In the lab, BP (F-43m) shows a = 4.538 Å (sphalerite, 298 K, low-temperature form). According to r2SCAN-L, zinc-blende BP has a cell length a of 4.540 Å. At the vdW-DF2 level, Cr3Si (Pm-3n) shows a B0 of 219 GPa. Experimentally, Be2B (Fm-3m) has a bulk modulus of 126 GPa (ceramic, ultrasonic velocity). At the HSEsol level, antifluorite Be2B (Fm-3m) shows a B0 of 153 GPa. Experimentally, CaSiN2 (Pbca) has an optical gap of 4.16 eV (orthorhombic, approximate value, diffuse reflection spectrum). According to HLE17, CaSiN2 (Pbca) (at the r²SCAN equilibrium geometry) has a calculated minimum direct energy gap of 4.18 eV. According to PBE+D3, L12 NbRh3 has a c33 of 436 GPa, a c44 of 202 GPa and a c66 of 202 GPa. At the PBEsol+U level, fluorite-type TbO2 (explicit 4f valence electrons) (remark: in its own antiferromagnetic order) shows a net magnetic moment μ of 0.00 μB/atom. At the r2SCANh level, C15 ZrMo2 shows a c33 of 277 GPa, a c44 of 72.2 GPa and a c66 of 72.2 GPa. Experimentally, BaS (Fm-3m) has a bulk modulus of 55.1 GPa (diamond-anvil powder XRD). According to vdW-DF-cx, rock-salt BaS (Fm-3m) has a B0 of 47 GPa. In the lab, Tm2ZnS4 (Pnma) shows a band gap of 3.6 eV (olivine type). At the SCAN level, Tm2ZnS4 (Pnma) (remark: 4f levels left out) shows a calculated minimum direct energy gap of 2.72 eV. Measurements on Fe3Si (Fm-3m) find a C44 of 135 GPa (single crystal, 293 K, ultrasonic). At the BEEF-vdW level, gupeiite (Fe3Si) shows a c33 of 254 GPa, a c44 of 143 GPa and a c66 of 143 GPa. At the B3LYP level, Tl4Ta2S11 (P-1) (on the r2SCAN+rVV10 structure) shows a calculated energy band gap of 2.58 eV. When Ag2CrO4 (Pnma) is measured, the volume is 13.99 Å³/atom (diffraction). At the vdW-DF2 level, orthorhombic Ag2CrO4 shows an average volume per atom of 15.3 Å^3/atom. According to revPBE+D3, tetragonal scheelite BiVO4 (I4_1/a) has a high-frequency dielectric constant ε∞ of 6.99. According to rev-vdW-DF2, RbTbSe2 (R-3m) has an enthalpy of formation of -1.79 eV/atom. When Zn4Si2O7(OH)2·H2O (Imm2) is measured, a = 8.37, b = 10.722, c = 5.118 Å (orthorhombic hemimorphite, single crystal, single-crystal X-ray diffraction, on the paper's own axes). At the DFT-HSE06 level, hemimorphite (Zn4Si2O7(OH)2·H2O) shows a cell length a of 8.468 Å, a lattice parameter b of 10.744 Å and a lattice constant c of 5.125 Å. At the r2SCAN+rVV10 level, Ca2AlNbO6 (P2_1/c) shows a cohesive energy of 6.55 eV/atom. When NiSO4 (Cmcm) is measured, the volume is 10.68 Å³/atom (diffraction). At the PBE0 level, NiSO4 (Cmcm) shows an average volume per atom of 10.8 Å^3/atom. In the lab, NaSi3BO8 (P-1) shows a volume of 11.33 Å³/atom (diffraction). According to revPBE, NaSi3BO8 (P-1) has an average volume per atom of 12.2 Å^3/atom. Experimentally, CdS (P63mc) has a volume of 25.12 Å³/atom (diffraction). At the PET-OMATPES (a learned potential that was trained on r2SCAN), at its own relaxed structure and not DFT's level, wurtzite CdS shows an average volume per atom of 25.5 Å^3/atom. In experiments on Li2BeF4 (R-3), the formation enthalpy is -2274 kJ/mol (298 K). According to r2SCAN+D3, phenakite-type Li2BeF4 has an enthalpy of formation of -3.34 eV/atom. In the lab, YPO4 (I41/amd) shows a highest zone-centre phonon of 1056 cm⁻¹ (295 K, micro-Raman). At the r2SCAN, harmonic level, zircon-type YPO4 (remark: without LO-TO splitting) shows a highest-frequency Γ mode without LO–TO splitting of 1057 cm-1. When LuFe2O4 (R-3m) is measured, the band gap is 0.5 eV (optical spectroscopy). According to HSE06+D3, LuFe2O4 (R-3m) (remark: D3 may have made this false) has a calculated energy band gap of 1.62 eV. At the DFT-HSE06 level, Ba3ThSe7 (Imm2) shows a calculated minimum direct energy gap of 1.88 eV. When CsGdHgSe3 (Cmcm) is measured, the band gap is 2.53 eV (orthorhombic, single crystal, (001) face). At the DFT-r2SCAN level, CsGdHgSe3 (Cmcm) shows a calculated energy band gap of 1.85 eV. Experiment gives TaAl3 (I4/mmm) a volume of 15.75 Å³/atom (293 K, diffraction). According to vdW-DF2, D022 TaAl3 has an average volume per atom of 16.4 Å^3/atom. Experiment gives K3Mo10O30 (C2/m) a volume of 14.08 Å³/atom (diffraction). At the LAK level, blue bronze K3Mo10O30 shows an average volume per atom of 14.2 Å^3/atom. As measured, YNi2B2C (I4/mmm) has a C11 of 294 GPa (300 K, ultrasound), a C12 of 143.9 GPa (77 K, ultrasonic phase method) and a C13 of 125 GPa (300 K, ultrasound). At the vdW-DF3-opt2 level, YNi2B2C (I4/mmm) shows an aggregate shear modulus of 76.2 GPa, an aggregate Young's modulus of 202 GPa, an isotropic Poisson ratio ν of 0.324, a c11 of 289 GPa, a c12 of 144 GPa and a c13 of 146 GPa. According to revPBE, hP12-WB2 (P63/mmc) has a c33 of 664 GPa, a c44 of 220 GPa and a c66 of 218 GPa. Experimentally, Co2VGa (Fm-3m) has a saturation moment per atom of 0.49 μB. According to OFR2, full-Heusler Co2VGa has a net magnetic moment μ of 0.50 μB/atom. Experimentally, NbBr5 (phase not stated) has a band gap of 2.0 eV. At the HSEsol level, NbBr5 (P-1) shows a calculated energy band gap of 2.57 eV. At the r2SCAN+D3 level, Fe2BP3O12 (P6_3/m) (remark: D3 may have made this false) shows a spin moment of iron of 3.92 μ_B. According to r2SCAN0, L12 LuPt3 (Pm-3m) has a net magnetic moment μ of 0.03 μB/atom.